Calculations on LiZrPdAl (P-43m) with PET-OMat-S (machine-learned potential) yield a transverse elastic wave velocity in the polycrystal of 2.802 km/s and an elastic Debye temperature θ$_{D}$ of 367.3 K. Experiment gives unstrained MgAl2O4 (Fd-3m) a volume of 9.87 Å³/atom (diffraction). Calculations on magnesium aluminium oxide spinel ((110) plane strained biaxially by -1.5%) with DFT-HSE06 yield a cell volume per atom of 9.2 Å3/atom.